First-principles data

Cd6TeS3Se2 (Cm), under biaxial strain of -1% in the (001) plane | MACE-MPA-0 (machine-learned potential) | mean atomic volume 28.9 A^3/atom
GeSnSe2Te (R3m) | DFT (LDA) | calculated band-gap energy 0.00 eV
GaAlAs2 (P3m1), under biaxial strain of +1% in the (0001) plane | SevenNet-0+D3(BJ) (machine-learned potential) | mean atomic volume 23.2 A^3/atom
Ce3ZrO8 (C2/m), under biaxial strain of +0.75% in the (100) plane | PET-OMat-S (machine-learned potential) | mean atomic volume 13.0 A^3/atom
Sr2HfTiO6 (P4/mmm) | MACE-MPA-0+D3(BJ) (machine-learned potential) | mean atomic volume 13.0 A^3/atom
MnCdCu4Si2Se8 (Pm) | DFT-PBE | electron effective mass 0.09 mₑ
In2SeS (P-3m1), under biaxial strain of -4.5% in the (0001) plane | PBE+D3(BJ) | total energy per atom referenced to zero strain 32.36 meV/atom | average in-plane normal stress (+ tensile, − compressive) -4.413 GPa
L11 PtPd | DFT-r2SCAN | electronic density of states near the Fermi level (within about 0.2 eV) 1.772 states/eV per atom | mean carrier speed at the Fermi energy 3.515 10⁵ m/s
Eu2Ag8As (Amm2) | PBE+U | cell length a 4.481 Å | cell parameter along the b axis 18.38 Å | c lattice constant 6.014 Å
LiAsP3O10H (C2) | revPBE | electron effective mass 0.80 mₑ
MgZnO2 (P3m1), P3m1 order with 33% unlike pairs | DFT-PBE | total energy minus that of the P3m1 configuration in which 17% of pairs are unlike -2.226 meV/atom
Ge3Si (R3m) | DFT-r2SCAN | enthalpy of formation 0.01 eV per atom
Sn3SSe5 (P3m1), -3% uniaxial strain along [0001] | HSEsol | calculated band-gap energy 0.88 eV; vs expt.: unstrained Sn3SSe5 (alloy, P-3m1): optical gap 1.41 eV (300 K, piezoreflectance)
ZrSi5C3Ge3 (Pm), 8 GPa | DFT-PBEsol | largest Ge–ligand distance in the first coordination shell 3.005 Å | ΔV/V -6.250 %
Cd3Bi2 (Pn-3m) | PET-OMAD-S (machine-learned potential) | enthalpy of formation 0.22 eV per atom
PtCo3Ge4 (Pm) | PET-OMat-S (machine-learned potential) | bulk modulus K 150 GPa
magnesium germanium nitride (P3m1), under biaxial strain of -0.5% in the (0001) plane | DFT-PBEsol | calculated smallest direct gap 0.239 eV; vs expt.: MgGeN2 (Pna21): band gap 4.28 eV (film, optical transmittance)
LiPdGa2 (Fm-3m), 15 GPa | DFT (LDA) | lowest q = 0 optical phonon frequency ν_opt (minus sign if imaginary) 195.7 cm⁻¹
Mg (Im-3m) | DFT-r2SCAN | mean atomic volume 22.5 A^3/atom; vs expt.: Mg (P63/mmc): volume 23.24 Å³/atom (diffraction)
Hf2TiSe6 (P-3m1), under biaxial strain of +2.4% in the (11-20) plane | PBE+D3(BJ) | cell length a 3.705 Å | c lattice constant 18.38 Å | ρ 6.779 g/cc | ⟨dNN⟩ 2.631 Å | shortest Se–X distance (X in the first shell) 2.581 Å | largest Se–ligand distance in the first coordination shell 2.676 Å
Sn5MgO6 (Pm) | MACE-MPA-0 (machine-learned potential) (remark: doubtful: it includes the strain energy of another functional's geometry) | enthalpy of formation -1.56 eV per atom
PbSnSSe (Pmm2) | WC | enthalpy of formation -0.55 eV per atom
Cs4BiTaCl12 (R-3m), under biaxial strain of -0.5% in the (0001) plane | DFT-PBE | cell length a 7.733 Å | ρ 3.342 g/cc | ⟨dNN⟩ 2.770 Å | shortest Ta–X distance (X in the first shell) 2.375 Å | largest Ta–ligand distance in the first coordination shell 2.375 Å | lattice strain perpendicular to the (0001) planes 0.472 %
VWN2 (Pmm2), 2.5 GPa | DFT-PBEsol | electronic density of states near the Fermi level (within about 0.2 eV) 0.467 states/eV per atom | mean carrier speed at the Fermi energy 4.061 10⁵ m/s